Simulation summary

Compound	Space group	System	Functional	Remark	Net moment [μB per atom]	observed
cubic BaFeO3	Pm-3m	+2.4% biaxial strain in the (111) plane	LAK	-	0.83	unstrained BaFeO3 (cubic perovskite, Pm-3m): saturation moment per atom 0.7 μB (powder, in a saturating field, magnetisation)
monoclinic wolframite-type CuWO4	P2/c	-	LDA+SOC	not the ground state	0.14	-
Gd<sub>3</sub>AlC (gadolinium aluminum carbide)	Pm-3m	-3.6% biaxial strain in the (001) plane	optB88-vdW+U+SOC	-	4.23	-
GdCuO<sub>2</sub> (gadolinium copper oxide)	P6<sub>3</sub>/mmc	at 3 GPa	hybrid DFT (HSE06)	-	1.75	-